Simulation summary

According to HSE, calcite-type InBO3 (R-3c) has a calculated least direct gap of 5.21 eV, a density of 5.50 g/cm³ and an energy above competing phases of -81 meV/atom.
In experiments on V2O5 (Pmmn), the smallest direct gap is 2.3 eV (powder, diffuse reflectance) and the density is 3.357 g/cm³. At the HSE level, the vanadium oxide V₂O₅ (P4₂/mbc) shows a calculated least direct gap of 2.70 eV, a density of 2.57 g/cm³ and an energy above competing phases of -40 meV/atom.
According to r2SCAN+rVV10, KBa₂Ge₃SbSe (Fmm2) has a calculated least direct gap of 0.85 eV.
At the r²SCAN level, a (213̄1) slab of iron cobalt phosphide FeCoP (P6̄2m) shows a surface energy of 1.85 J/m2.
At the r2SCAN+rVV10 level, a (100) slab of GdBi₁₇Te₁₇Se₁₈S (P1) (remark: may be polar) shows a surface energy of 0.37 J/m2.
According to r²SCAN, a (010) slab of strontium beryllium titanium oxide Sr₂BeTiO₅ (Imma) has a surface energy of 0.58 J/m2.
According to HSEsol, K₄₀Cu₇AsO₁₆Se₈ (Imm2) has a net moment of 0.00 μB/atom.
According to r²SCAN, K2Ca(SO4)2 (R-3m) has a bulk modulus of 52 GPa.
According to r²SCAN, a neutral V_O center in Hg₂Ru₂O₇ pyrochlore has a change of the net moment by a vacancy of 0.00 μB.
According to r²SCAN, the (001) surface of LuZrN2 (P4/nmm) (slab: large) has an adsorption energy of H by r2SCAN of 0.12 eV.
According to RPBE, a (001) slab of intermetallic Ce₂Pt₆Ga (C2/m) has an adsorption energy of H by RPBE of -0.04 eV, an adsorption energy of CH3 by RPBE of 1.19 eV and an adsorption energy of H less that of CH3 by RPBE of -1.22 eV.
According to r2SCAN+U+rVV10, the thallium copper oxide TlCu₃O₄ (P4/mmm) has a calculated band gap of 0.51 eV.
At the r2SCAN+rVV10 level, the copper indium uranium sulfide CuInUS₃ (Cmcm) shows a density of 6.13 g/cm³, an energy above competing phases of 71 meV/atom and a cohesive energy of 4.75 eV/atom.
At the r2SCAN+DMFT at 600 K with a fixed double counting level, intermetallic Ta₃Co₁₆ (P6₃/m) (double counting: fixed, kelvin: 600) shows a magnetic ions' share of the states at the poorer edge of the gap by DMFT, taken as 0 if there is no gap or a wide band sets it of 0.00 %.
According to HSE, Sr₂CuO₂Cl (R3̄m) has a calculated least direct gap of 4.28 eV and a calculated band gap with spin-orbit coupling of 4.14 eV.
At the r²SCAN level, a (110) slab of ZnSiP₂ (Pna2₁) (remark: may be polar) shows a surface energy of 0.93 J/m2.